Computed values

[rev-vdW-DF2] As2Se3 (R-3m), +1.2% biaxial strain in the (0001) plane: volume = 23.5 Å³/atom; vs measured: unstrained As2Se3 (P21/c): volume = 25.62 Å³/atom (diffraction)
[MACE-MPA-0 (machine-learned potential)] MoNiSi2 (Cm): shear modulus (Hill average) = 60.62 GPa, Young's modulus (Hill average) = 162.4 GPa, Poisson's ratio (Hill average) = 0.339, longitudinal speed of sound in a polycrystal = 6.041 km/s, transverse speed of sound in a polycrystal = 2.978 km/s, elastic Debye temperature = 425.5 K
[HLE16] Cs2PdF6 (P-3m1): computed smallest direct gap = 2.202 eV
[SCAN+rVV10] CaY2AlO (P4/mmm): volume = 21.1 Å³/atom
[rVV10] 2H-WTe2 (P63/mmc), +2.4% biaxial strain in the (0001) plane (remark: without LO-TO splitting): top optical phonon = 225 cm-1
[HSEsol] LaYPtZn (Amm2): computed band gap = 0.00 eV
[HSE03] Sr2TaNO3 (Cmcm), under biaxial strain of -1.2% in the (010) plane: computed band gap = 1.76 eV
[r2SCAN+D3(BJ)] CaAu2GeS2Se2 (C2): mean electron mass = 0.33 m_e
[HSE06] CsRbInGaO4 (I-4), at 6 GPa: computed band gap = 4.15 eV
[TPSS] ordered Si0.75Sn0.25 (Pm-3m): mean Fermi velocity = 10.81 10⁵ m/s
[AM05] scheelite SrWO4 (I4_1/a): volume = 14.7 Å³/atom
[WC] La2Mn2O3S2 (I4/mmm): computed band gap = 0.44 eV